Calculated properties

copper cadmium germanium selenide (space group No. 7), Ge_Cd⁰ defect, supercell size: 32 atoms; HSE; theoretical largest energy gap near the Fermi level: 0.968 eV; theoretical energy of the lowest unoccupied state relative to the highest occupied state: 0.968 eV [measured: undoped Cu2CdGeSe4 (stannite, I-42m): band gap 1.29 eV (300 K, indirect)]
Mn2Cl2BrI (space group No. 8); rVV10; largest atomic spin magnetic moment: 4.473 μ_B
Ag4Sn (space group No. 87); r²SCAN; mean density of states in a window of roughly ±0.4 eV centred on E_F: 0.271 states/eV per atom; arithmetic mean of the Voigt and Reuss shear moduli: 21.84 GPa; Young's modulus (Voigt–Reuss–Hill average): 60.71 GPa; elastic stiffness constant C11: 114.0 GPa; elastic stiffness constant C12: 78.25 GPa; elastic stiffness constant C13: 83.72 GPa
K2TiNbO6 (space group No. 99); r²SCAN; lattice parameter a: 3.961 angstrom; lattice constant c: 8.044 angstrom
Sc2HfB6 (space group No. 191), V_Sc⁰ defect, pure-element reservoirs, 27-atom supercell; GGA-PBEsol; defect formation energy: 5.60 eV
Li2AgInCl6 (space group No. 146), Hg_In defect, 1 out of 4; r2SCAN+rVV10; net magnetic moment of the simulation cell (spin only): 1 μ_B; largest atomic spin magnetic moment: 0.144 μ_B
Sn5TeSe5 (space group No. 2), V_Sn⁰ defect (site 1 of 3), pure-element reservoirs, 33-atom supercell; PET-OMAD-S (machine-learned potential); defect formation energy: 0.74 eV
Nb2WMoC4 (space group P3m1), (11-20) surface, 5.9 Å film; r²SCAN; electron work function: 4.02 eV
Sc6Sn2O (space group No. 164), Sn_Sc⁰ defect, pure-element reservoirs, 27-atom supercell; PET-MAD-S 1.6 (machine-learned potential); defect formation energy: 0.55 eV
Pb3S2Se(010) surface (space group No. 15), 12.7 Å slab; GGA-PBEsol; CBM depth below vacuum: 3.74 eV
silver aluminum oxide (space group No. 33), Ir_Ag defect, 1 out of 8; vdW-DF; theoretical largest energy gap near the Fermi level: 0.609 eV; theoretical energy of the lowest unoccupied state relative to the highest occupied state: 0.609 eV [measured: undoped AgAlO2 (Pna21): band gap 2.83 eV]
Rh3Ni3Cu2Al8 (space group No. 123), Cu_Rh⁰ defect (site 1 of 3), pure-element reservoirs, 32-atom supercell; r²SCAN; defect formation energy: 1.54 eV
GeSbTe (space group No. 52), nanosheet, 1L; rev-vdW-DF2; CBM effective mass: 0.65 m₀
Ir3In7 (space group Im-3m), Ni substituting for Ir, 1 in 12; BEEF-vdW; theoretical energy of the lowest unoccupied state relative to the highest occupied state: 0.000 eV
Ti4MoNi (space group No. 123), V_Ni⁰ defect, pure-element reservoirs, 24-atom supercell; N12 (remark: doubtful: it includes the strain energy of another functional's geometry); defect formation energy: 1.98 eV
AcIrH6 (space group No. 166), Lu_Ac defect, 1 out of 4; GGA-PBEsol (remark: doubtful: a label or description may not fit the structure that was computed); lattice parameter a: 4.686 angstrom; lattice constant c: 11.84 angstrom